Simulation summary

We ran PBEsol on VMoN₂(10-10) surface (P-3m1) (4.8 Å slab) and found that its surface energy γ is 2.3 J/m^2.
We ran r²SCAN+D3(BJ) on Nb substituting for Zr in HfZrSe3Te (Pm) (1 in 4) and found that its ΔE_sub is 2.4 eV.
We ran PBEsol on Ga replacing Si (Ga_Si) in 3C-silicon carbide (1-in-16 replacement) and found that its ΔE_sub is 2.6 eV.
When beta-potassium bismuth sulfide(10-10) surface (7.2 Å slab) is calculated with PBE+D3, the electron affinity χ is 4.1 eV.
We ran PBE on a neutral interstitial Cu atom (Cuᵢ) in aluminum arsenide (I-4m2) (As-rich chemical potentials, 32 atoms per supercell, biaxial ε_∥ = +1.5% in (001)) and found that its ΔE_f is 1.9 eV.
We ran HSE06 on the (110) surface of ZrTiO4 (C2/m) (11.0 Å film) and found that its calculated direct gap E_g,dir is 4.942 eV. Experimentally, bulk ZrTiO4 (alloy, Pbcn) has a band gap of 3.65 eV (diffuse reflectance at room temperature).
We ran PBEsol on In₅NP₃As(010) surface (Imm2) (8.2 Å slab) and found that its electron affinity χ is 4.6 eV.
When Sc2Ta2GaAs (F222) is calculated with r2SCAN (remark: doubtful), the electronic density of states near the Fermi level (within about 0.2 eV) is 0.298 states/eV per atom.
When V substituting for W (next to 2 Re and 6 W) in W6Re (C2/m) (8.33% V) is calculated with r2SCAN, the a is 18.06 Å, the b lattice parameter is 4.443 Å, the c lattice constant is 2.729 Å, the average nearest-neighbor distance at the 8-coordinate dopant site is 2.706 Å and the atomic volume change ΔΩ/Ω_0 is -1.181 %.
When InGaAlP₃(11-20) surface (P3m1) (7.9 Å slab) is calculated with r2SCAN, the IP is 5.7 eV.
When Cd replacing Au (Cd_Au) in Au₂Bi (Fd-3m) (6.25% Cd-doped) is calculated with LDA, the electronic density of states near the Fermi level (within about 0.4 eV) is 0.266 states/eV per atom.
When Ge replacing Si (Ge_Si) (site 2 of 3) in Si₅C (I-4m2) (1-in-45 replacement) is calculated with SevenNet-l3i5 (machine-learned potential) (remark: doubtful: it relaxed to a cell whose proportions differ from the given one's by over 8%), the ΔE_sub is 0.1 eV.
When a (10-10) film of FeSi (about 7 Å thick, with Pb for the outermost Si) is calculated with vdW-DF-cx, the electronic density of states near the Fermi level (within about 0.2 eV) is 1.038 states/eV per atom, the spin polarization ratio near the Fermi energy is -33.63 % and the maximum local spin moment is 1.753 μ_B.
We ran HSE06 on Bi replacing Mo (Bi_Mo) (next to 6 Te) in Mo₂SeTe₃ (P3m1) (-2.25% (0001) epitaxial strain, dopant fraction 1/8) (remark: doubtful: the moment doesn't fit the electron count, so bands are partly filled on this k-mesh) and found that its calculated E_LUMO − E_HOMO is 0.000 eV, its net μ_spin per cell is 2 μ_B and its maximum local spin moment is 0.457 μ_B.
We ran LDA on InGaNAs (P3m1) and found that its electronic density of states near the Fermi level (within about 0.2 eV) is 0.110 states/eV per atom.
When Ru₂ZnGe (P4/mmm) is calculated with PBE, the a is 3.020 Å, the c lattice constant is 6.084 Å, the density ρ is 10.18 g/cm3, the avg. NN distance r_NN is 2.600 Å and the avg. distance from Ru to its 14 NNs is 2.796 Å.